DFT results

PBE run on cubic Mo3Ni (space group Pm-3m, no. 221) finished: near-Fermi-level density of states (DOS, window half-width ≈ 0.2 eV) = 0.860 states/eV per atom, mean Fermi velocity ⟨v_F⟩ = 5.040 10⁵ m/s
PBEsol run on tetragonal Al2AsSb (space group P-4m2, no. 115) finished: average electron effective mass = 0.13 m0
PBEsol run on In3P2As (space group I-4m2) finished: θ_D from the mean sound velocity = 273.4 K
r2SCAN run on KTaO3 (space group Pm-3m), -1% biaxial strain in the (001) plane finished: V/N = 12.6 A^3/atom; vs measured: unstrained KTaO3 (Pm-3m): volume 12.69 Å³/atom (298 K, diffraction)